First-principles data

Within r2SCAN, a neutral Al vacancy (6-fold site) in Al2O3 (P63/mmc) (40-atom cell, Al-rich) is found to have a formation energy of 12.02 eV. The O_i^{×} defect in Hf5Ti5Ge6 (Amm2, orthorhombic) (periodic cell with 32 atoms) was studied in HSE06, where its density of states within about 0.4 eV of the Fermi level equals 0.378 states/eV per atom. The V_Ge^{×} defect in Hf4GeSi (I422, tetragonal) (24-atom simulation cell, with respect to the elemental phases) was studied in r2SCAN, where its formation energy equals 3.63 eV. Within HSE06, FeIr8 (I4/mmm) is found to have a magnetic moment of 0.18 μB per atom. The (11-20) surface of Ir2Co5 (R-3m) (5.2 Å film) was studied in PBEsol, where its calculated band gap equals 0.00 eV. Zr3IrNi2Zn3(10-10) surface (P-62m, hexagonal) (t_film = 6.1 Å) was studied in PBEsol+DMFT, where its calculated band gap equals 0.00 eV. Within HSE06, the Cl_F defect (site 1 of 3) in Cs3YF6 (P-1, triclinic) (site fraction 1/18) is found to have a substitution energy of 1.83 eV. A neutral Zr vacancy in ScZrIrAg (F-43m) (32-atom cell, from the pure elements) was studied in PET-OMAD-S (machine-learned potential), where its formation energy equals 1.28 eV. Within vdW-DF-cx, CaScAu4Al2 (R-3m, rhombohedral) is found to have a density of states within about 0.4 eV of the Fermi level of 0.408 states/eV per atom. The V_Ni^{×} defect (site 3 of 4) in Fe4CoNi7 (P-1, triclinic) (periodic cell with 24 atoms) was studied in r2SCAN, where its mean outward shift of the defect site's first shell of neighbours equals -0.022 Å and its largest shift of a host atom equals 0.063 Å. The Cu_Ta defect in wolframite-type InTaO4 (site fraction 1/4) was studied in HSEsol, where its calculated widest gap near the Fermi level equals 3.554 eV and its calculated gap between filled and empty levels equals 1.423 eV. Nb3W3Ga2 (R32) was studied in LDA (remark: doubtful: it includes the strain energy of another functional's geometry), where its energy of mixing from W3Ga and Nb3Ga in the Pm-3n structure equals -1.320 meV/atom. Within PBEsol, AgCo3IrAl3 (P4mm, tetragonal) is found to have a volume of 13.2 Å³ per atom. Experimentally, Ba3Lu4O9 (R3) has a volume of 16.24 Å³/atom (diffraction). Within r2SCAN, Ba3Lu4O9 (R32, rhombohedral) is found to have a volume of 16.3 Å³ per atom. Within HSE06, Nb2NiSi2 (C2/m) is found to have a calculated band gap of 0.00 eV. Within DD-PBE0, the V_Ba^{×} defect (site 2 of 3) in Ba4Bi2O (P21/m, monoclinic) (periodic cell with 28 atoms) (remark: doubtful: the cell, or its vacuum, may be too small for this result) is found to have a calculated widest gap near the Fermi level of 1.037 eV and a calculated gap between filled and empty levels of 1.037 eV.